DFT results

According to PBE, the (001) face of lanthanum orthoniobate (space group I4₁/a, tetragonal) (film 8.6 angstroms in thickness) has an ionization energy of 6.84 eV. At the HSE06 level, a two-dimensional crystal of tungsten(IV) sulfide shows a calculated widest gap near the Fermi level of 2.574 eV and a calculated gap between filled and empty levels of 2.574 eV. According to PBE, the (010) face of ordered Sc₀.₅Ga₀.₅N (space group Pmmn, orthorhombic) (film 4.5 angstroms in thickness) has a surface energy of 0.81 J/m². According to PBEsol, Ta3Al2SiC5 (space group P1) has a density of 9.427 g/cm³, a mean distance to the nearest neighbour of 2.051 Å, a lattice constant a of 5.248 Å, a lattice constant b of 5.267 Å, a lattice constant c of 5.295 Å and a mean distance from Si to its 3 nearest neighbours of 1.992 Å. At the MACE-MPA-0+D3(BJ) (machine-learned potential) level, a two-dimensional crystal of tetradymite-type Sb₂SeTe₂ (space group R-3m, rhombohedral) (2 layers thick) shows a cleavage energy of 0.45 J/m². At the PBEsol level, the point defect Ga_Sn in tin difluoride (space group P4₁2₁2, tetragonal) (1 in every 8 substituted) shows a net spin moment of the cell of 1 μB and a largest spin moment on one atom of 0.559 μB. At the PBE level, the (010) face of AlGaInP₃ (space group Imm2, orthorhombic) (film 6.0 angstroms in thickness) shows a mean distance to the nearest neighbour of 2.410 Å, a distance between the film's outermost nuclei of 4.546 Å and a shortest distance between two atoms of 2.356 Å. At the MACE-MPA-0 (machine-learned potential) level, the point defect Cl_Se in LaNaOSe (space group R3m, rhombohedral) (1 in every 13 substituted) shows a substitution energy of -0.92 eV. At the WC level, the (010) surface of FePdNi (space group Imm2) (8.8 Å film) shows a magnetic moment of 1.32 μB per atom. According to PBE+D3(BJ), the (010) surface of Cu2SnS3 (space group Cc) (17.1 Å film) (remark: doubtful: it includes the strain energy of another functional's geometry) has a surface energy of 0.72 J/m². According to HSE06, ordered Sn₀.₆₂₅Si₀.₃₇₅ (space group Cm, monoclinic) has a calculated widest gap near the Fermi level of 0.207 eV and a calculated gap between filled and empty levels of 0.207 eV. At the PBEsol level, the point defect Wᵢ⁰ in tungstia (space group Pm-3m, cubic) (32-atom supercell, W-rich conditions) shows a formation energy of 4.01 eV. At the SevenNet-l3i5+D3(BJ) (machine-learned potential) level, the point defect Oᵢ⁰ in alpha-dilithium oxide (48-atom supercell, Li-rich conditions) shows a formation energy of 7.59 eV. According to r2SCAN, the (010) face of lead sulphite (space group P2₁/m, monoclinic) (film 8.0 angstroms in thickness) has an ionization energy of 6.21 eV. At the PBEsol level, Ni₄CoY (space group Cmmm, orthorhombic) shows a magnetic moment of 0.46 μB per atom. At the SCAN level, Pb₃HgS₄ (space group Pm-3m, cubic) (remark: doubtful: it includes the strain energy of another functional's geometry) shows a formation energy of -0.45 eV per atom. According to r2SCAN, Zn substituting for Au in Cd2AuAg (space group Fm-3m) (12.5% Zn) has a density of states within about 0.4 eV of the Fermi level of 0.252 states/eV per atom. According to r2SCAN, the point defect Beᵢ⁰ in BeLiP (space group P4/nmm, tetragonal) (48-atom supercell, elemental reference states) (remark: doubtful: it includes the strain energy of another functional's geometry) has a formation energy of 4.23 eV. At the LDA level, a (10-10)-oriented film of tantalum(III) nitride (roughly 7 Å in thickness, outermost Ta sites occupied by Nb) shows a mean distance to the nearest neighbour of 2.062 Å, a height between the outermost atoms of 5.579 Å and a distance from a replaced site to the nearest atom of the rest of the film of 2.048 Å. At the PBEsol level, MnCs₂HF₅ (space group I4mm, tetragonal) (remark: doubtful) shows a hole mass (harmonic mean over directions) of 7.383 m_e and a largest spin moment on one atom of 2.212 μB. According to WC, the point defect As_C in PdNa₂C₂ (space group P-3m1, trigonal) (1 in every 12 substituted) has a calculated widest gap near the Fermi level of 0.584 eV and a calculated gap between filled and empty levels of 0.000 eV. In experiments on undoped PdNa2C2 (P-3m1), the smallest direct gap is 2.09 eV (powder, diffuse reflectance). According to PBEsol, the (11-20) face of α-titanium (film 7.3 angstroms in thickness) (remark: doubtful) has a density of states within about 0.2 eV of the Fermi level of 1.130 states/eV per atom. At the PBEsol level, BiAgCs₂IBr₅ (space group I4mm, tetragonal) shows a formation energy of -1.22 eV per atom. At the HSE06@PBE level, the (001) face of zirconium oxide sulfide (space group P2₁3, cubic) (film 5.7 angstroms in thickness) shows an electron affinity of 2.65 eV. At the PET-OMat-S+D3(BJ) (machine-learned potential) level, ordered HgSe₀.₂₅Te₀.₇₅ (space group Cm, monoclinic) shows a shear modulus (Hill average) of 11.12 GPa, a Young's modulus (Hill average) of 30.47 GPa, a highest zone-centre vibration of the computed cell of 151.9 cm⁻¹, a Poisson's ratio (Hill average) of 0.370, a longitudinal speed of sound in a polycrystal of 2.634 km/s and a transverse speed of sound in a polycrystal of 1.196 km/s. According to PET-OMAD-S (machine-learned potential), the (11-20) face of magnesium tin nitride (space group R3m, rhombohedral) (film 3.4 angstroms in thickness) has a surface energy of 1.26 J/m². According to PBEsol, the point defect Zr_Sc in ordered Sc₀.₅Al₀.₅N (space group R-3m, rhombohedral) (+2% (0001) biaxial strain ({111} of the parent cubic lattice), 1 out of 8 replaced) (remark: doubtful: it includes the strain energy of another functional's geometry) has a substitution energy of 0.19 eV. At the PBE level, hexagonal delafossite CuScO₂ shows a volume of 13.0 Å³ per atom. In experiments on it, the volume is 12.74 Å³/atom (290 K, diffraction). At the MS2 level, MgSiO3 (space group R32) (remark: doubtful: it includes the strain energy of another functional's geometry) shows a formation energy of -2.62 eV per atom. In experiments on MgSiO3 (α1), the formation enthalpy is -1548.9 kJ/mol (298 K). According to PBEsol, the (110) face of PtCo₂Fe (space group Pmmm, orthorhombic) (film 6.3 angstroms in thickness) has a density of states within about 0.2 eV of the Fermi level of 1.126 states/eV per atom, a spin polarisation near the Fermi level of -66.56 % and a largest spin moment on one atom of 2.856 μB. At the PBEsol level, CuZrSi₂ (space group P4/nmm, tetragonal) (remark: doubtful) shows a density of states within about 0.4 eV of the Fermi level of 0.352 states/eV per atom. According to MACE-MPA-0 (machine-learned potential), the (100) face of BiAu₃ (space group Pmmn, orthorhombic) (film 9.1 angstroms in thickness) has a surface energy of 0.59 J/m².